Simulation summary

Formula & Symmetry & observed & Functional & Volume [Å³ per atom] \\
\hline
cubic vacancy-ordered double perovskite rubidium hexaiodotellurate & - & - & revPBE & 53 \\
tetragonal Au₂Hf & I4/mmm & - & BEEF-vdW & 19 \\
xenotime YPO4 & I41/amd & volume 11.94 Å³/atom (diffraction) & LAK & 12 \\
Ba2ZrS4 & I4/mmm & - & revTPSS & 28 \\
tetragonal tin(IV) fluoride & I4/mmm & volume 13.01 Å³/atom (diffraction) & SCAN & 13 \\
orthorhombic divanadium carbide & - & volume 10.99 Å³/atom (diffraction) & vdW-DF2 & 11 \\
hexagonal close-packed rhenium & - & volume 14.71 Å³/atom (diffraction) & DFT-HSE06 & 15 \\
monoclinic sodium trihydrogen selenite & P2₁/c & - & SCAN & 12 \\